DFT (r2SCAN) predicts that PbSi₃C₂Ge₂ in Cmm2, orthorhombic has a volume of 16.9 Å³/atom.
DFT (PBE) gives Li₂VCrO₄ in C2/m, monoclinic (-3% strain applied along the [001] axis) a volume of 8.7 Å³/atom.
DFT (PBEsol) predicts that LuH₃O₃ in P6₃, hexagonal (biaxially strained by -3% in the (11-20) plane) has a volume of 7.9 Å³/atom.
DFT (PBE) gives hcp Ir in P63/mmc a volume of 14.4 Å³/atom. In experiments on Ir (Fm-3m), the volume is 14.15 Å³/atom (diffraction).
rVV10 predicts that WMoSTe₃ in P3m1, trigonal (-2.4% strain applied along the [1-100] axis) has a volume of 24.0 Å³/atom.
SevenNet-l3i5 (machine-learned potential) gives Zr2VN3 in Immm a volume of 11.2 Å³/atom.
DFT-LDA gives ZnSnO₂ in P4mm, tetragonal a volume of 15.4 Å³/atom.
rigid-ion Morse (force field) predicts that MgZn3O4 in P3m1 (-1.2% biaxial strain in the (11-20) plane) has a volume of 11.6 Å³/atom.
DFT-LDA gives Nb₄CN₃ in Cm, monoclinic a volume of 10.6 Å³/atom.
DFT (r2SCAN) predicts that α-HMnO₂ (Pnma symmetry before optimization) (remark: not the ground state) has a volume of 8.8 Å³/atom. When it is measured, the volume is 8.72 Å³/atom (diffraction).
DFT (PBEsol) predicts that Nb5CN4 in P-6m2 (at 6 GPa) has a volume of 10.6 Å³/atom.
rigid-ion Morse (force field) gives 2H-CuAlO₂ a volume of 9.8 Å³/atom. When CuAlO2 (P63/mmc) is measured, the volume is 9.99 Å³/atom (diffraction).
DFT-LDA gives GeSb₂Te₄ in I-4m2, tetragonal a volume of 30.6 Å³/atom.
SevenNet-0 (machine-learned potential) predicts that Co₂PI in P-6m2, hexagonal (pressurized to 5 GPa) has a volume of 16.1 Å³/atom.
PET-OMAD-S (machine-learned potential) predicts that Mg₂GeO₂Se₂ in Cm, monoclinic (-1.5% strain applied along the [010] axis) has a volume of 19.7 Å³/atom.
MACE-MPA-0 (machine-learned potential) gives RuPbS4 in Cmmm (at 2.5 GPa) a volume of 22.0 Å³/atom.
DFT (PBE) predicts that Zr₂GeSiO₈ in Cmmm, orthorhombic has a volume of 11.0 Å³/atom.
GFN1-xTB (tight binding) gives α-PbO2-type TiO₂ a volume of 9.2 Å³/atom. In the lab, TiO2 (P42/mnm) shows a volume of 10.39 Å³/atom (300 K, diffraction).
DFT (PBEsol) predicts that Ru₂RhPt in P3m1, trigonal (-1.2% strain applied along the [1-100] axis) has a volume of 13.7 Å³/atom.
DFT (PBE) gives RbFePBr in Cc, monoclinic (+2% strain applied along the [001] axis) (remark: doubtful) a volume of 29.5 Å³/atom.
PET-MAD-S 1.6+D3(BJ) (machine-learned potential) predicts that Ag₄ClI₃ in P3m1, trigonal (+1% strain applied along the [11-20] axis) has a volume of 30.2 Å³/atom.
DFT (r2SCAN) predicts that CdZn₂O₃ in Imm2, orthorhombic has a volume of 13.1 Å³/atom.
SCAN predicts that CsRb in P4/mmm (-3.6% biaxial strain in the (001) plane) (remark: doubtful: it relaxed to a cell whose proportions differ from the given one's by over 8%) has a volume of 105.8 Å³/atom.
PW91 gives α-Bi a volume of 36.8 Å³/atom. When it is measured, the volume is 35.38 Å³/atom (diffraction).